DFT results

Compound; Symmetry; System; Method; Remark; Calculated VBM–CBM gap [eV]; lab value
stannite Cu2CdGeSe4; I-42m; +0.8% uniaxial strain along [100]; HSE12s; -; 1.2; unstrained Cu2CdGeSe4 (α, stannite type, I-42m): band gap = 1.2 eV
paratellurite (tellurium(IV) oxide); -; -; GLLB-SC; -; 4.8; optical gap = 3.5 eV
monoclinic Ag2Ga2SSe3; C2, #5; -; DD-r²SCANH; -; 1.8; -
Rb2ThAu2Se4; C2/m; -; r²SCANh; -; 1.8; -
trigonal Na2CdSTe; P3m1, #156; -; HSE06 hybrid DFT; -; 2.2; -
hexagonal LiSr2CuSb2; P-6m2, #187; -; vdW-DF-C09; doubtful: the result may owe much to the strain of another method's geometry; 0.4; -
orthorhombic SnSiO4; Cmmm, #65; -4.5% biaxial strain parallel to (001); GW (G0W0 from r²SCAN); -; 5.6; -
tetragonal MgCd4Te5; I-4m2, #119; (001) in-plane biaxial strain of -3%, no out-of-plane cell relaxation; DFT (PBEsol); -; 1.1; -
hexagonal chromium disilicide; -; -; DFT (PBEsol); -; 0.3; band gap = 0.3 eV (300 K)
wurtzite BeO; P63mc; +1.5% biaxial strain in the (11-20) plane, other dimensions held; HSE06 hybrid DFT; -; 9.2; unstrained BeO (P63mc): band gap = 10.6 eV
phenacite-type trigermanium tetranitride; -; pressure: 15 GPa; optB88-vdW; -; 2.7; -
triclinic Mg6SO3Se2; P1, #1; -; GW (G0W0 from HSE06); -; 3.8; -
RbIF6; R-3; on the lattice of CsIF6; HSE06 hybrid DFT; -; 5.1; -
orthorhombic WMoN; Imma, #74; -; HSEsol; -; 0.0; -
rhombohedral Ag3AuSe2; R32, #155; lattice parameters set to Ag3AuS2 values; TPSSh; -; 1.5; unstrained Ag3AuSe2 (I4132): band gap = 0.9 eV (powder, diffuse reflectance)
orthorhombic HfZr2In9; Fmmm, #69; -; HSE06 hybrid DFT; -; 0.0; -
SrCu2Te2; Fmmm; -; WC; -; 0.4; -
cubic tungstic oxide (WO3); Pm-3m, #221; +2.4% biaxial strain parallel to (111); DD-PBE0; -; 1.4; unstrained WO3 (P21/c): band gap = 2.75 eV
rhombohedral CaZrBi2; R-3m, #166; ε = +2.4% along [1-100], all other strain components zero; r2SCAN meta-GGA; -; 0.0; -
tetragonal TiIrRhIn; I-4m2, #119; -; HSE06 hybrid DFT; -; 0.0; -
rhombohedral In3Al2P4Sb; R3m, #160; lattice parameters set to In3Al2As4Sb values; DFT (PBEsol); -; 0.0; -
orthorhombic NaKAuAs; Ama2, #40; -; HSEsol+SOC; -; 1.1; -
chalcopyrite zinc tin diarsenide; -; -; HSE06 hybrid DFT; -; 0.7; band gap = 0.7 eV (polycrystal, thermal gap from Arrhenius slope of high-temperature conductivity)
orthorhombic Zr3HfN4; Pmm2, #25; -; r2SCAN meta-GGA; -; 0.0; -
monoclinic Ga2InNAs2; Cm, #8; -; HSE06 hybrid DFT; -; 0.0; -
hexagonal RuSi2Al6; P-62m, #189; lattice parameters set to RuGa2Al6 values; DFT (PBEsol); -; 0.0; -
triclinic Zn2Ge2P2SbAs; P1, #1; -; DFT (PBEsol); -; 0.4; -
tetragonal BeCu2GeS4; I-42m, #121; -; HSE06 hybrid DFT; -; 1.6; -
MgHfN2; R-3m; -0.5% uniaxial strain along [0001]; GLLB-SC; -; 2.8; -
hexagonal Ir2Si; P-62m, #189; lattice parameters set to Pt2Si values; DFT (PBEsol); -; 0.0; -
rhombohedral YAuTe2; R-3m, #166; -; DD-r²SCANH; -; 1.8; -
tetragonal Fr3ScF6; I4/m, #87; -; DD-r²SCANH; -; 10.5; -